- MoPd7 [P-6m2, hexagonal]: EAM (force field) lowest optical phonon at the zone centre (negative if imaginary) 70.03 cm⁻¹
- Ta3Re4Si [Pmmm, orthorhombic]: PET-OMat-S (machine-learned potential) bulk modulus 268 GPa
- Hf2IrSi2 [C2/m, monoclinic], at 6 GPa: r2SCAN meta-GGA lattice constant a 9.933 Å, lattice constant b 3.925 Å, lattice constant c 9.289 Å, density 12.63 g/cm³, mean distance to the nearest neighbour 2.492 Å, shortest distance from Hf to its first shell of neighbours 2.655 Å
- Co3Ni2AgIn2 [R3m, rhombohedral]: SevenNet-0 (machine-learned potential) formation energy 0.2 eV per atom
- Hf7Ni6 [R-3m], on the lattice of Ti7Ni6: HSE06 hybrid DFT density of states within about 0.4 eV of the Fermi level 0.664 states/eV per atom
- Sr2ZrNbO6 [C2/m, monoclinic]: GGA-PBEsol formation energy -3.1 eV per atom
- HfMnCoPt [Pmmm], +1% biaxial strain in the (001) plane: GGA-PBEsol longest distance from Mn to its first shell of neighbours 2.796 Å, strain normal to the (001) plane -1.109 %
- SrTaB4 [P6/mmm, hexagonal]: r2SCAN meta-GGA formation energy -0.4 eV per atom
- C3H3BrN2S3 [P2_1/m, monoclinic], -1.5% biaxial strain in the (001) plane, other dimensions held: r2SCAN+D3(BJ) mean distance to the nearest neighbour 1.379 Å, shortest distance from S to its first shell of neighbours 1.635 Å, longest distance from S to its first shell of neighbours 1.800 Å
- BaBi2Se6 [P-31m, trigonal]: LDA (VWN) (remark: doubtful) density of states within about 0.2 eV of the Fermi level 0.367 states/eV per atom
- NbSi [F-43m]: GGA-PBEsol formation energy 1.0 eV per atom
- La2OSeF2 [R-3m]: AM05 electron effective mass 1.48 electron masses
- Sc3CoAg2 [P4/mmm, tetragonal], +0.75% biaxial strain in the (001) plane: GGA-PBEsol magnetic moment 0.1 μB per atom
- BaOsF6 [R-3m, rhombohedral], at 5 GPa: GGA-PBEsol volume 14 Å³ per atom
- high-temperature La2WO6, -2.25% biaxial strain in the (001) plane: r2SCAN meta-GGA lattice constant a 16.21 Å, lattice constant b 8.689 Å, lattice constant c 5.651 Å, density 6.982 g/cm³, mean distance to the nearest neighbour 2.013 Å, shortest distance from O to its first shell of neighbours 1.773 Å; vs lab value: La2WO6 (Pmn21): a = 16.555, b = 8.886, c = 5.521 Å (298 K, diffraction, on the paper's own axes)
- ordered CdS0.75Se0.25 [Pm, monoclinic], +1.5% shear strain between [100] and [001]: Stillinger-Weber (force field) energy relative to the unstrained cell 0.711 meV/atom, shear stress 0.565 GPa
- In2SnS [I-42d, tetragonal]: GAM volume 35 Å³ per atom
- Co2Ni2Cu3 [Imm2, orthorhombic]: GGA-PBEsol longitudinal speed of sound in a polycrystal 5.798 km/s, transverse speed of sound in a polycrystal 2.984 km/s, elastic Debye temperature 450.4 K
- WVS2Se2 [P-6m2, hexagonal]: rVV10 lowest optical phonon at the zone centre (negative if imaginary) 27.87 cm⁻¹
- CsGeSbI6 [P312, trigonal]: evGW0@PBEsol computed smallest direct gap 3.768 eV
- Cu3TlS6 [Cmmm, orthorhombic]: DFT-LDA density of states within about 0.2 eV of the Fermi level 0.745 states/eV per atom
- FeCoPdNi [P2/m], -0.5% biaxial strain in the (001) plane: LAK density of states within about 0.2 eV of the Fermi level 0.536 states/eV per atom, mean Fermi velocity 4.489 10⁵ m/s, spin polarisation near the Fermi level -52.17 %, largest spin moment on one atom 3.121 μB
- Al5InP2As4 [P3m1, trigonal], +2% uniaxial strain along [1-100]: evGW@r2SCAN computed band gap 1.3 eV
- PbZrSi2O7 [C2, monoclinic]: DD-r2SCANH computed smallest direct gap 5.926 eV